First-principles data

La4S2TeSeH4 (C2/m, #12) by HSE06 hybrid DFT -> directionally averaged hole effective mass (harmonic mean) 0.649 m0, Voigt–Reuss–Hill shear modulus 52.29 GPa, Hill Young's modulus EH 127.4 GPa, maximum phonon frequency at Γ (simulation cell) 1085 cm-1, La2SSeH2–La2STeH2 mixing energy (P-3m1 endmembers as reference) 11.15 meV atom⁻¹, Poisson's ratio (Hill) 0.218
YSeCl (Pmmn, #59) by HSE06+D3 -> unit-cell edge length a 4.044 angstrom, b-axis lattice constant 5.606 angstrom, lattice parameter c 7.727 angstrom, crystal density 3.855 g cm⁻³, average nearest-neighbor distance 2.711 angstrom, mean Se–neighbor distance (4 nearest neighbors) 2.843 angstrom
BaRhZn2 (R-3m, #166) by MACE-MPA-0 (machine-learned potential) -> bulk modulus B 48 GPa
BaPt2Cd (R-3m) by r2SCAN meta-GGA -> formation energy from the elements -0.6 eV per atom
SrCoCu2O4 (P4/mmm, #123) by DFT (PBEsol) -> lowest zone-centre optic mode frequency (negative when imaginary) 107.8 cm-1
BN (F-43m), +2.4% biaxial strain in the (110) plane, other dimensions held by HSE06 hybrid DFT -> calculated direct gap Eg,dir 9.854 eV [experiment: BN (hexagonal (layered), P63/mmc): smallest direct gap 6.42 eV (film, 300 K, photocurrent excitation spectroscopy)]
Pt3Cd (Pm-3m, #221), -1.6% equibiaxial strain in (001) by GAM (remark: without LO-TO splitting) -> highest-frequency Γ mode without LO–TO splitting 196 cm-1
CsIF6 (R-3, #148) by DFT-LDA -> elastic stiffness coefficient c33 55.83 GPa, elastic stiffness coefficient c44 2.82 GPa, Poisson's ratio (Hill) 0.351, longitudinal wave velocity of the polycrystalline aggregate 2.876 km/s, isotropic aggregate VS 1.377 km/s, Debye characteristic temperature from elastic data 181.6 K